{"formula": "Ga4AsSb3", "sg": "#121", "xc": "revTPSS", "volume [Å³ per atom]": 27}
{"formula": "C14H4S12", "sg": "#2", "case": "+2.4% equibiaxial strain in (010)", "xc": "rVV10", "volume [Å³ per atom]": 16, "experimental value": "unstrained C14H4S12 (P-1): volume = 15.67 Å³/atom (292 K, diffraction)"}
{"formula": "C4H10N4O2", "sg": "#2", "case": "pressure: 2 GPa", "xc": "rVV10", "volume [Å³ per atom]": 8, "experimental value": "C4H10N4O2 (P-1) at ambient pressure: volume = 8.77 Å³/atom (295 K, diffraction)"}
{"formula": "Hg6S2SeTe3", "sg": "#12", "xc": "DFT (r2SCAN)", "volume [Å³ per atom]": 25}
{"formula": "β-cristobalite silica", "sg": "#122", "case": "-1.2% equibiaxial strain in (100)", "xc": "DFT (LDA)", "volume [Å³ per atom]": 13, "experimental value": "unstrained SiO2 (P3221): volume = 12.58 Å³/atom (298 K, diffraction)"}
{"formula": "Ag2Li2TiS4", "sg": "Aem2", "xc": "PET-OMat-S (machine-learned potential)", "volume [Å³ per atom]": 22}
{"formula": "TiBi2CaO6", "sg": "#146", "case": "pressure: 4 GPa", "xc": "SevenNet-l3i5 (machine-learned potential)", "volume [Å³ per atom]": 14}
{"formula": "ZnPd5Zr", "sg": "#123", "xc": "MACE-MPA-0 (machine-learned potential)", "volume [Å³ per atom]": 17}